Computed values

rVV10 predicts that tritin tetraoxide (Sn3O4) (space group P2_1/c, monoclinic) (ε_biax = +1.2% in the (100) plane) has a volume per atom of 17.5 A^3/atom. SCAN predicts that TiNbMoPt (space group F-43m, cubic) has an E_f of -0.59 eV per atom. r²SCAN gives LaCuPdAu (space group Pmmm, orthorhombic) a volume per atom of 19.9 A^3/atom. r²SCAN+D3(BJ) predicts that zirconium(IV) telluride (ZrTe2) (space group R-3m, rhombohedral) (pressurized to 3 GPa) has a ΔV/V0 of -8.670 %. mBJ predicts that KBaSb (space group P4/nmm) (remark: doubtful) has a mh* (harmonic average over directions) of 1.373 m0. r²SCAN+D3(BJ) predicts that gallium monosulfide (GaS) (space group R3m, rhombohedral) has an E_f of -0.82 eV per atom. Experiment gives GaS (P63/mmc) a formation enthalpy of -46.4 kcal/mol (298 K, combustion calorimetry). rev-vdW-DF2 gives Te2As2Se (space group R-3m, rhombohedral) (remark: doubtful: the gap is so narrow that the bands may be inverted) an electron effective mass m* of 0.07 m0. HSE gives Cu2CdPbSe2Te2 (space group Fmm2, orthorhombic) (pressurized to 2 GPa) a calculated energy gap of 0.00 eV. HSE gives SrPtZn2 (space group R-3m) (on the lattice of SrPtAl2) a density of states within about 0.2 eV of the Fermi energy of 0.383 states/eV per atom and a ⟨vF⟩ of 7.255 10⁵ m/s. GGA-PBEsol predicts that NbRh2Cu (space group Fm-3m, cubic) has a density of states within about 0.2 eV of the Fermi energy of 0.272 states/eV per atom, a ⟨vF⟩ of 4.604 10⁵ m/s, a VRH shear modulus G of 42.24 GPa, a Hill Young's modulus EH of 119.8 GPa, a c11 of 246.9 GPa and a c12 of 240.2 GPa. SevenNet-l3i5 (machine-learned potential) predicts that Li2CuGaF6 (space group C2/m, monoclinic) has a volume per atom of 12.1 A^3/atom. PET-OMat-S (machine-learned potential) predicts that Ga4NSb2As (space group I-42m) has a volume per atom of 22.8 A^3/atom. MACE-MPA-0+D3(BJ) (machine-learned potential) gives Y2O2BrI (space group P4mm, tetragonal) (remark: doubtful: it relaxed to a cell whose proportions differ from the given one's by over 8%) a VRH shear modulus G of 39.34 GPa, a Hill Young's modulus EH of 95.72 GPa, a c11 of 146.1 GPa, a c12 of 33.71 GPa, a c13 of 28.77 GPa and a c33 of 67.21 GPa. LAK gives Mg3Zn3Se5Te (space group P3m1, trigonal) a calculated smallest valence-to-conduction band gap at the same k-point of 1.613 eV. r²SCAN+D3(BJ) gives indium(II) telluride (InTe) (space group R3m, rhombohedral) (-4.5% biaxial strain in (0001), no Poisson relaxation) a calculated energy gap of 0.85 eV. When unstrained InTe (tetragonal TlSe-type, I4/mcm) is measured, the band gap is 0.4 eV (77 K, scanning tunnelling spectroscopy). r²SCAN predicts that CsLuS2 (space group P63/mmc) has a volume per atom of 27.8 A^3/atom.